1. Cs2HgF4 (No. 139): LDA unit cell dimension a 4.537 angstrom, unit-cell parameter c 14.03 angstrom, theoretical density 6.238 g/cm^3, average distance from each atom to its closest neighbor 2.397 angstrom, minimum first-shell distance around Cs 2.798 angstrom, longest Cs–X distance (X = first-shell neighbor) 3.215 angstrom [measured: a = 4.625 Å (single crystal, single-crystal diffraction)]
2. CdZnC4N4S4 (No. 82), (001) biaxial strain, ε = -1.2%: PBEsol εzz (z normal to the (001) plane) 2.260 %
3. LiCrC2O6 (No. 155): LDA net magnetization 0.30 Bohr magnetons per atom
4. Ta2Mo4CN5 (P3m1): revPBE calculated band gap Eg 0.00 eV
5. M'-type yttrium tantalate, (100) biaxial strain, ε∥ = +3%, ε⊥ = 0: HSE06@PBE calculated band gap Eg 6.00 eV [measured: YTaO4 (P2/c): optical gap 5.1 eV (at an unstated temperature, from absorption and luminescence, on a powder)]
6. Cd7Si (No. 123), uniaxial [001] strain of +1%: PET-MAD-S 1.6 (machine-learned potential) cell volume per atom 20.8 A^3/atom
7. SrAsNO2 (No. 123): r2SCAN calculated band gap Eg 0.00 eV
8. MoSSe, 2D slab, biaxial strain ε∥ = +1%: PET-OMat-S (machine-learned potential) min. optical phonon freq. at Γ (imag. as negative) 199.0 1/cm
9. CrFeCo4Ge2 (No. 166), (0001) biaxial strain, ε = -1%: PBEsol cell volume per atom 11.2 A^3/atom
10. InGaAlP3 (No. 156), cell parameters taken from InGaAlAs3: PBEsol Hill shear modulus 38.44 GPa, polycrystalline Young's modulus (Hill) 89.80 GPa, C11 99.75 GPa, C12 19.66 GPa, C13 13.88 GPa
11. RuPdZnPb (No. 99), (001) biaxial strain, ε = -0.8%: PET-MAD-S 1.6 (machine-learned potential) (remark: without LO-TO splitting) highest Γ-point phonon frequency 189 1/cm
12. PbSi3C2Ge2 (No. 8): PBEsol theoretical density 5.350 g/cm^3, average distance from each atom to its closest neighbor 2.097 angstrom, unit cell dimension a 10.96 angstrom, lattice parameter b 3.080 angstrom, unit-cell parameter c 8.613 angstrom, β angle of the conventional unit cell 100.4 deg
13. YBAlN3 (No. 4): PBE cell volume per atom 10.4 A^3/atom
14. AgLi (No. 221), cell parameters taken from AgMg: PBE (remark: doubtful) mean Fermi velocity ⟨vF⟩ 9.034 10⁵ m/s
15. Sn3Sb4 (P63/m): AM05 (remark: doubtful: it includes the strain energy of another functional's geometry) formation energy 0.21 eV per atom
16. CsCl-type LaHg (Pm-3m): PBE bulk modulus K 50 GPa